DFT results

Cu2ZnHfS4 in I-4 (+2% uniaxial strain along [110]) was studied in PBEsol, where its CBM effective mass equals 0.59 mₑ.
Within LDA, SnSi3C4 in P-43m (+1.6% uniaxial strain along [111]) is found to have a static dielectric constant of 11.6.
Within optB86b-vdW, carbon in R3̄m (started as R-3m (form 1)) is found to have a volume per atom of 9.0 A^3/atom. As measured, C (Fd-3m) has a volume of 5.67 Å³/atom (diffraction).
SnPbZrNbO₆ in Imm2 (+3% uniaxial strain along [100], other dimensions held) was studied in optB88-vdW, where its density of states within about 0.2 eV of the Fermi energy equals 0.263 states/eV per atom.